First-principles data

Formula & Symmetry & Case & Functional & Remark & Result & experimental value \\
\hline
CuTa2O6 & Immm & Sn substituting for Ta, 1 in 8 & r2SCAN & - & calculated widest gap near the Fermi level 0.856 eV; calculated gap between filled and empty levels 0.000 eV & undoped CuTa2O6 (phase not stated): band gap = 2.4 eV (approximate) \\
monoclinic GePdS$_{3}$ & C2/m & Si substitutional on Ge, sublattice concentration 1/6 & HSE06 & - & calculated widest gap near the Fermi level 2.259 eV; calculated gap between filled and empty levels 2.259 eV & - \\
tetragonal O$_{3}$W & P$\bar{4}$2$_{1}$m & Al substitutional on W, sublattice concentration 1/8 & HSE06 & doubtful: the cell isn't fully relaxed & calculated widest gap near the Fermi level 1.892 eV; calculated gap between filled and empty levels 1.892 eV; net spin moment of the cell 3 μB; largest spin moment on one atom 0.914 μB & undoped O3W (P21/c): band gap = 2.7 eV (indirect) \\
tetradymite-type Bi$_{2}$Se$_{2}$Te & - & P substitutional on Te, sublattice concentration 1/7 & HSE06+D3(BJ) & doubtful: the k-mesh, or the interpolation on it, may be too coarse & calculated widest gap near the Fermi level 0.975 eV & undoped Bi2Se2Te (alloy, R-3m): band gap = 0.25 eV (ARPES at 10-80 K) \\
monoclinic AlLu$_{2}$NbO$_{7}$ & Cm & neutral O vacancy (site 2 of 5), 33-atom host supercell & HSE06 & - & calculated widest gap near the Fermi level 3.104 eV; calculated gap between filled and empty levels 2.490 eV & - \\
rhombohedral Cl$_{3}$CsYb & R$\bar{3}$m & - & HSE06 & - & calculated widest gap near the Fermi level 3.058 eV; calculated gap between filled and empty levels 3.058 eV & - \\
rhombohedral La$_{2}$O$_{3}$ & R$\bar{3}$ & Sr substitutional on La (site 2 of 3), sublattice concentration 1/12 & r2SCAN & - & calculated widest gap near the Fermi level 3.914 eV; calculated gap between filled and empty levels 0.000 eV & undoped La2O3 (P-3m1): band gap = 5.5 eV (optical edge) \\
monoclinic GaLaSe$_{2}$ & Pm & neutral Se vacancy (next to 2 Ga), 24-atom host supercell & HSEsol & - & calculated widest gap near the Fermi level 0.637 eV; calculated gap between filled and empty levels 0.637 eV & - \\
monoclinic Al$_{4}$B$_{3}$GaN$_{8}$ & Cm & neutral antisite Ga on the Al sublattice (site 4 of 4), 32-atom host supercell & r2SCAN & - & calculated widest gap near the Fermi level 4.636 eV; calculated gap between filled and empty levels 4.636 eV & - \\
Sc3InAl2N6 & Pm & - & DD-RSH-CAM & - & calculated widest gap near the Fermi level 2.722 eV; calculated gap between filled and empty levels 2.722 eV & - \\
trigonal Pt$_{3}$S$_{4}$Se$_{4}$Sn & P$\bar{3}$m1 & Cl substitutional on S (site 1 of 2), sublattice concentration 1/16 & HSE06+D3(BJ) & - & calculated widest gap near the Fermi level 0.394 eV; calculated gap between filled and empty levels 0.000 eV & - \\
MgSnC2O6 & R-3 & Ga substituting for C, 1 in 14 & r2SCAN+rVV10 & - & calculated widest gap near the Fermi level 3.522 eV; calculated gap between filled and empty levels 0.000 eV & - \\
AgAuGa2Se4 & I-4 & Cd substituting for Ag, 1 in 5 & HSE06 & - & calculated widest gap near the Fermi level 0.646 eV; calculated gap between filled and empty levels 0.000 eV & - \\
hexagonal ordered W$_{0.5}$Mo$_{0.5}$Se$_{1.5}$Te$_{0.5}$ & P$\bar{6}$m2 & - & DD-RSH-CAM & - & calculated widest gap near the Fermi level 0.902 eV; calculated gap between filled and empty levels 0.902 eV & - \\
GeS & - & neutral Ge vacancy in a sheet, 32-atom host supercell & optPBE-vdW & - & calculated widest gap near the Fermi level 1.044 eV; calculated gap between filled and empty levels 1.044 eV & - \\
monoclinic Ag$_{2}$Br$_{2}$HgI$_{2}$ & P2 & neutral native Hg interstitial, 28-atom host supercell & GW (G0W0@HSE06) & doubtful & calculated widest gap near the Fermi level 2.132 eV & - \\
monoclinic ordered Hg$_{0.125}$Zn$_{0.875}$Se$_{0.125}$Te$_{0.875}$ & Pm & neutral antisite Hg on the Zn sublattice (site 2 of 7), 32-atom host supercell & PBEsol & - & calculated widest gap near the Fermi level 0.488 eV; calculated gap between filled and empty levels 0.488 eV & - \\
triclinic Fe$_{2}$MgO$_{8}$P$_{2}$ & P1 & neutral O vacancy (site 7 of 8), 26-atom host supercell & PBEsol & - & calculated widest gap near the Fermi level 0.328 eV; calculated gap between filled and empty levels 0.000 eV & - \\
orthorhombic CN & Pnnm & Se substitutional on C, 6.25% Se doping & LDA & - & calculated widest gap near the Fermi level 1.393 eV; calculated gap between filled and empty levels 1.393 eV & - \\
Tl2MoO4 & C2 & Pb substituting for Tl (6-fold site), 1 in 8 & rev-vdW-DF2 & - & calculated widest gap near the Fermi level 2.628 eV; calculated gap between filled and empty levels 0.096 eV & - \\
tetragonal Ag$_{2}$BeSe$_{4}$Sn & I$\bar{4}$ & Bi substitutional on Se, sublattice concentration 1/16 & DD-RSH-CAM & - & calculated widest gap near the Fermi level 0.724 eV; calculated gap between filled and empty levels 0.724 eV; net spin moment of the cell 1 μB; largest spin moment on one atom 0.221 μB & - \\
NiWO4 & P2/c & Pd substituting for Ni, 25% Pd & HISS & not the ground state & calculated widest gap near the Fermi level 3.482 eV; calculated gap between filled and empty levels 3.482 eV; net spin moment of the cell 4 μB; largest spin moment on one atom 1.789 μB & undoped NiWO4 (monoclinic wolframite, P2/c): band gap = 3.0 eV (powder, 300 K, optical absorption) \\
monoclinic Pt$_{2}$S$_{2}$Se$_{4}$Sn & C2/m & - & HSE06 & - & calculated widest gap near the Fermi level 1.044 eV; calculated gap between filled and empty levels 1.044 eV & - \\
orthorhombic ordered ZnSe$_{0.125}$Te$_{0.875}$ & Pmm2 & Cu substitutional on Zn (site 5 of 6), sublattice concentration 1/16 & PBEsol & - & calculated widest gap near the Fermi level 0.837 eV; calculated gap between filled and empty levels 0.000 eV & - \\